{"formula": "Cu₂SrO₂", "sg": "I4₁/amd, No. 141", "measured": "density = 5.54 g/cm³ (single crystal, X-ray density, X-ray diffraction)", "xc": "DFT-r2SCAN", "volumetric mass density [g/cm³]": 5.61, "E_compound − E_competing phases [meV/atom]": 29, "E_coh [eV per atom]": 4.58}
{"formula": "Sr₃SbBr₃", "sg": "Pm3̄m, No. 221", "xc": "DFT-HSE06", "calculated electronic band gap [eV]": 2.3}
{"formula": "FeMg₃O₄", "sg": "Pm3̄m, No. 221", "xc": "r²SCAN+U", "E_f [eV per atom]": -2.6}
{"formula": "Ru₃MnGe₈", "sg": "P4/mmm, No. 123", "xc": "DFT-r2SCAN", "E_f [eV per atom]": -0.1}
{"formula": "CrO₅P", "sg": "P4/n, No. 85", "xc": "HSE06+D3", "calculated Eg^dir [eV]": 3.65, "volumetric mass density [g/cm³]": 3.45, "E_compound − E_competing phases [meV/atom]": 90}
{"formula": "MoP (molybdenum monophosphide)", "sg": "P6̄m2, No. 187", "xc": "DFT-r2SCAN", "average voltage vs. Li down to 0.05 V [V]": 0.59, "lithium storage capacity with a lower cutoff voltage of 0.05 V [mAh/g]": 633, "volume change on Li uptake down to 0.05 V [%]": 157}
{"formula": "La₃PN₅", "sg": "P1̄, No. 2", "xc": "r²SCAN+rVV10", "atomic volume [Å³ per atom]": 15}
{"formula": "CuAl2-type NiTa₂", "xc": "DFT-r2SCAN", "volumetric mass density [g/cm³]": 15.06, "E_compound − E_competing phases [meV/atom]": -58, "E_coh [eV per atom]": 7.11, "DOS at EF [per eV per atom]": 0.85}
{"formula": "Li3Au2In3", "sg": "R3m", "case": "(01-15) surface", "xc": "r²SCAN+rVV10", "surface formation energy [J/m2]": 0.8}
{"formula": "LaCa₃Sb₃", "sg": "P2₁3, No. 198", "xc": "r²SCAN+rVV10", "net spin moment [μB per atom]": 0.0}
{"formula": "ScEr₃S₆", "sg": "P2₁/m, No. 11", "xc": "DFT-HSE06", "remark": "4f moments left out", "net spin moment [μB per atom]": 0.0}
{"formula": "Co3Si", "sg": "P63/mmc", "case": "(0001) surface", "xc": "DFT-r2SCAN", "surface formation energy [J/m2]": 1.7}
{"formula": "In₂CuPd₃Mn₂ (112̄0) surface", "sg": "R3m, No. 160", "xc": "DFT-r2SCAN", "work function Φ [eV]": 4.4}
{"formula": "Ir₂W", "sg": "Pnma, No. 62", "xc": "DFT-r2SCAN", "bulk modulus K [GPa]": 370}
{"formula": "SnNi₂Sc₂", "sg": "P4/mbm, No. 127", "measured": "volume = 17.00 Å³/atom (diffraction)", "xc": "DFT-r2SCAN", "atomic volume [Å³ per atom]": 17}
{"formula": "Sc₂S₃ (discandium trisulfide)", "sg": "R3̄c, No. 167", "measured": "Sc2S3 (Fddd): formation enthalpy = -1171.5 kJ/mol (298 K)", "xc": "DFT-r2SCAN", "E_f [eV per atom]": -2.2}
{"formula": "NiFe₂B", "sg": "I4̄, No. 82", "xc": "PBEsol+DMFT at 600 K with a fixed double counting, paramagnetic", "energy gap from paramagnetic DMFT [eV]": 0.0, "mass enhancement m*/m from DFT+DMFT": 2.93, "DMFT-calculated electronic heat capacity coefficient per f.u. [mJ/(mol K²)]": 66.7, "largest equal-time local moment ⟨m_z²⟩^(1/2) from dynamical mean-field theory (DMFT) [Bohr magnetons]": 2.29, "largest long-lived local moment along one axis in paramagnetic DMFT [Bohr magnetons]": 1.63}
{"formula": "B20 chromium monogermanide", "sg": "P2₁3, No. 198", "xc": "DFT-PBEsol", "shear modulus [GPa]": 101, "modulus of elasticity in tension [GPa]": 253}
{"formula": "ordered MgSn₀.₅Ge₀.₅N₂", "sg": "Pc, No. 7", "xc": "an optimally tuned hybrid (PBE-based)", "short-range HFX fraction αSR (tuned) [%]": 22.9, "mean-square spread of the Wannier orbital chosen for optimal tuning [Å²]": 1.40}
{"formula": "ZnBeTe2", "sg": "P-4m2", "xc": "G0W0 with the Wannier-Mott model (from r²SCAN)", "remark": "estimated for the indirect exciton, with the direct one at 3.21 eV, and with the binding by the Wannier-Mott model", "calculated optical gap E_opt from G_0W_0 plus the Bethe-Salpeter equation [eV]": 2.94}
{"formula": "Hf₃Cu₃S₈", "sg": "R3̄m, No. 166", "xc": "r²SCAN+rVV10", "volumetric mass density [g/cm³]": 6.07, "E_compound − E_competing phases [meV/atom]": 20, "E_coh [eV per atom]": 5.32, "DOS at EF [per eV per atom]": 0.26}
{"formula": "Ti₂CN", "sg": "R3̄m, No. 166", "xc": "DFT-r2SCAN", "volumetric mass density [g/cm³]": 5.16, "E_compound − E_competing phases [meV/atom]": 8, "E_coh [eV per atom]": 6.94, "DOS at EF [per eV per atom]": 0.33}
{"formula": "Ta₅B₆ (151) surface", "sg": "Cmmm, No. 65", "xc": "DFT-r2SCAN", "surface formation energy [J/m2]": 3.2}
{"formula": "MgSiAsP", "sg": "I2₁2₁2₁, No. 24", "xc": "DFT-r2SCAN", "shear modulus [GPa]": 35, "modulus of elasticity in tension [GPa]": 90}